| Crystal | Space group | Case | Theory | Result | measured |
|---|---|---|---|---|---|
| thortveitite (scandium disilicate) | C2/m | - | PBEsol | lowest ω_opt(Γ) (< 0 if imaginary) 136.4 cm^-1; direction-averaged lattice contribution to the thermal conductivity at 300 K 8.680 W/(m K); average κ_L at 300 K (isotopically pure) 8.692 W/(m K) | thermal conductivity = 9.3 W/(m K) (polycrystal, 295 K, steady-state thermoreflectance) |
| ZrTeS4 | P2/m | [100], [010] shear strain component = +3.6% | HSE06+D3 | lowest ω_opt(Γ) (< 0 if imaginary) -60.53 cm^-1 | - |
| MoNi4 | I4/m | +1.5% biaxial strain in the (001) plane | HSE06 | lowest ω_opt(Γ) (< 0 if imaginary) 180.2 cm^-1 | - |
| ruthenium tetroxide | I-42m | at 3 gigapascals | r2SCAN+D3(BJ) | lowest ω_opt(Γ) (< 0 if imaginary) 144.6 cm^-1 | - |
| BaGaPO | P3m1 | - | PBEsol | lowest ω_opt(Γ) (< 0 if imaginary) 87.89 cm^-1; mean high-frequency relative permittivity 7.836; direction-averaged lattice contribution to the thermal conductivity at 300 K 4.940 W/(m K); κ_L (⊥ c, 300 K) 5.297 W/(m K); c-axis lattice thermal conductivity at 300 K 4.226 W/(m K); average κ_L at 300 K (isotopically pure) 4.968 W/(m K) | - |
| W3MoC2Si2 | P3m1 | - | PET-OMat-S (machine-learned potential) | lowest ω_opt(Γ) (< 0 if imaginary) 66.92 cm^-1 | - |
| Ruddlesden–Popper Cs2PbCl2I2 | - | - | r2SCAN | lowest ω_opt(Γ) (< 0 if imaginary) 26.38 cm^-1 | - |
| TiNi5 | Cmmm | under uniaxial strain of -3% in the [001] direction | MEAM (force field) | lowest ω_opt(Γ) (< 0 if imaginary) 124.8 cm^-1 | - |
| BaRh2Sb | R-3m | - | MACE-MPA-0 (machine-learned potential) | lowest ω_opt(Γ) (< 0 if imaginary) 49.54 cm^-1 | - |
| CsBe4P3 | P4/mmm | at 4 GPa | PBEsol | lowest ω_opt(Γ) (< 0 if imaginary) 89.53 cm^-1 | - |
| InAl2N3 | P-3m1 | at 6 GPa | r2SCAN | lowest ω_opt(Γ) (< 0 if imaginary) 167.6 cm^-1; direction-averaged lattice contribution to the thermal conductivity at 300 K 19.69 W/(m K); κ_L (⊥ c, 300 K) 20.96 W/(m K); c-axis lattice thermal conductivity at 300 K 17.14 W/(m K); average κ_L at 300 K (isotopically pure) 19.71 W/(m K) | - |
| Al2In2PAsSb2 | Fmm2 | uniaxially strained by +2% along [100], zero transverse strain | HSE06 | lowest ω_opt(Γ) (< 0 if imaginary) 65.79 cm^-1 | - |
| Ca2Pd | I4/mcm | - | PBEsol | lowest ω_opt(Γ) (< 0 if imaginary) 42.04 cm^-1; phonon-limited basal-plane resistivity at 300 K 16.41 μΩ-cm; phonon-limited resistivity along the c axis at 300 K 10.04 μΩ-cm; electron-phonon coupling constant λ 0.178; electron mean free path at 300 K 17.86 nm | - |
| Li2Ta2SeS3 | P3m1 | - | PET-OMat-S (machine-learned potential) | lowest ω_opt(Γ) (< 0 if imaginary) 43.09 cm^-1 | - |
| Zn2Cd3S3Te2 | R3m | - | PBEsol | lowest ω_opt(Γ) (< 0 if imaginary) 24.68 cm^-1 | - |
| Mn2Fe2Ni | I4mm | uniaxially strained by +1% along [001], zero transverse strain | SevenNet-0 (machine-learned potential) | lowest ω_opt(Γ) (< 0 if imaginary) 123.4 cm^-1 | - |